First-principles data

Crystal, Space group, System, Theory, Result, experiment
Ta2Al, -, "(101) film, about 10 Å thick", DFT-PBEsol, a-axis lattice constant 6.298 Å; length of lattice vector b 8.100 Å; mean NN distance 2.645 Å; vertical distance between the top and bottom atoms 8.512 Å, -
IrAgCu6, P4/mmm, -, DFT-r2SCAN, a-axis lattice constant 3.702 Å; cell length c 7.345 Å, -
beta-As2Te3, R-3m, -, HSE06+D3, a-axis lattice constant 4.020 Å; crystal density 6.460 g cm⁻³; mean NN distance 2.834 Å, "a = 4.047, c = 29.492 Å (300 K, powder diffraction); As2Te3 (monoclinic, C2/m): density = 6.25 g/cm³"
ordered MoS₁.₂₅Se₀.₅Te₀.₂₅, "P3m1, No. 156", "point defect Cl(S) (site 3 of 5), 1/15 substitution", r2SCAN+D3(BJ), a-axis lattice constant 3.256 Å; cell length c 25.41 Å; mean distance between the dopant and its 3 nearest neighbours 2.526 Å; change in cell volume per atom 0.621 %, -
Mn₂AgSnSe₄, "I4̄2m, No. 121", "point defect Pb(Sn), 1/4 substitution", DFT-PBEsol, a-axis lattice constant 5.848 Å; cell length c 11.94 Å; mean distance between the dopant and its 4 nearest neighbours 2.882 Å; change in cell volume per atom 0.322 %, -
InGaS3, P61, "Hf substituting for In, 1 in 6", DFT-r2SCAN, a-axis lattice constant 6.787 Å; cell length c 18.09 Å; mean distance between the dopant and its 5 nearest neighbours 2.516 Å; change in cell volume per atom 0.846 %, -
Nb₂CSTe, "P3m1, No. 156", "point defect As(Te), 1/7 substitution", r2SCAN+D3(BJ), a-axis lattice constant 3.324 Å; cell length c 9.102 Å; mean distance between the dopant and its 3 nearest neighbours 2.678 Å; change in cell volume per atom -0.426 %, -
Ag₂SbAlS₄, "P1, No. 1", "point defect Br(S) (site 3 of 4), 1/16 substitution", DFT-PBEsol, a-axis lattice constant 5.230 Å; length of lattice vector b 5.928 Å; cell length c 6.672 Å; mean distance between the dopant and its 4 nearest neighbours 2.817 Å; change in cell volume per atom 0.675 %, -